Simulation summary

r2SCAN predicts that rhombohedral Al3 Hf2 Zn1 in R-3m, #166 has a formation energy of -0.51 eV per atom.
r2SCAN predicts that hexagonal niobium monosulfide (NbS) in P-6m2, #187 has a tensile strain at the peak stress of 40 % and an ideal tensile strength along c of 55.0 GPa.
the RPA on formation and cohesion (on r²SCAN's orbitals) predicts that orthorhombic Cu1 Mg2 in Fddd, #70 has a cohesive energy by the RPA of 2.10 eV per atom and a formation energy by the RPA of -0.10 eV per atom. In experiments on Cu1 Mg2 (Fddd), the formation enthalpy is -29 kJ/mol (by calorimetry).
r2SCAN gives the (100) surface plane of tetragonal Ac1 Ga3 Ni1 in I4mm, #107 (spin-restricted) a surface energy of 1.15 J/m².
PBEsol gives hexagonal Ga3 Pd2 Pr1 in P6/mmm, #191 a formation energy of -0.78 eV per atom.
r2SCAN gives β1-trinickel silicide a volume of 10.4 Å³ per atom.
r2SCAN gives the (211) surface of rock-salt MnN in Fm-3m a surface energy of 1.96 J/m².
r2SCAN gives hexagonal Co1 Ga1 Zr1 in P-62m, #189 (remark: the magnetic order is undecided) a largest atomic moment of 0.98 μB, a magnetisation of 0.07 T, a size of the spin polarisation at Fermi level of 6 % and a lead of parallel spins over the best other order of -27 meV per magnetic atom.
r2SCAN gives tetragonal Ir2 Mn1 Ta1 in P4/mmm, #123 a density of 17.40 g/cm³, an energy above competing phases of -10 meV/atom, a cohesive energy of 6.93 eV/atom and a states at Fermi level of 0.53 per eV per atom.
r²SCAN+rVV10 gives Li2CaO2 in P-3m1 a net magnetic moment of 0.00 μB per atom.
PBEsol+DMFT at 600 K with a fixed double counting predicts that orthorhombic Co2 Mg1 Ni2 Y1 in Imm2, #44 has a magnetic ions' share of the states at the poorer edge of the gap by DMFT, taken as 0 if there is no gap or a wide band sets it of 0.00 % and a mean lasting moment of the Co atoms by DMFT of 0.64 μB.
r2SCAN predicts that MnFeAl in P4/nmm has a shear modulus of 57 GPa and a Young's modulus of 144 GPa.
r2SCAN predicts that Co2TiSi in Fm-3m has a formation energy of -0.69 eV per atom. Experimentally, it has a formation enthalpy of -245 kJ/mol (give or take 0.018, at 298 K, by direct synthesis calorimetry).
r2SCAN predicts that the (100) surface plane of A15 Mo3Sn in Pm-3n, #223 has a surface energy of 2.09 J/m².
r2SCAN predicts that monoclinic monocalcium aluminate (CaAl2O4) in P2_1/m, #11 has a bulk modulus of 169 GPa.
r²SCAN's harmonic phonons, and in part a learned potential's expansion of a structure that it relaxed and DFT didn't predicts that defect chalcopyrite zinc gallium telluride in I-4, #82 has a zero-point shift of the gap, with r2SCAN's phonons of -51 meV, a shift of the gap at 300 K from the static crystal's, with r2SCAN's phonons of -164 meV and a change of the gap with temperature near 300 K, with r2SCAN's phonons of -0.480 meV/K.